formula & symmetry & case & functional & atomic volume [A^3/atom] & observed \\
\hline
AgCuAs2S2 & Pmn21 & - & PBE & 21.9 & - \\
CaRuO3 & Cmcm & - & LDA & 10.7 & CaRuO3 (Pnma): volume = 11.29 Å³/atom (diffraction) \\
MoSeTe & P$\bar{6}$m2 & - & LDA & 22.2 & - \\
Ga$_5$AlAs$_6$ & C222 & - & PET-OMat-S (machine-learned potential) & 23.8 & - \\
cubic quadruple perovskite Mn$_7$PbO$_{12}$ & - & - & PBE+U & 10.8 & - \\
Ca$_2$Mg$_2$HfScGe$_4$ & Amm2 & (001) plane strained biaxially by +0.8% & PET-MAD-S 1.6 (machine-learned potential) & 21.3 & - \\
GeSiO4 & C2221 & +2% uniaxial strain along [001] & PET-OMat-S (machine-learned potential) & 15.6 & - \\
MgSiP$_2$ & Pna2$_1$ & - & PET-OMat-S (machine-learned potential) & 21.3 & MgSiP2 (I-42d): volume = 20.65 Å³/atom (diffraction) \\
hexagonal diamond Sn & P6$_3$/mmc & - & r2SCAN & 35.4 & Sn (I41/amd): volume = 27.05 Å³/atom (diffraction) \\
Sn$_2$SiGe$_3$ & Cm & - & PBEsol & 26.0 & - \\
CrN & I4/mmm & -1% [001] uniaxial strain & SevenNet-l3i5 (machine-learned potential) & 9.0 & unstrained CrN (Fm-3m): volume = 8.92 Å³/atom (diffraction) \\
Ag$_2$Cu$_3$InSn$_2$ & Pm & (100) plane strained biaxially by -2% & PBE & 18.4 & - \\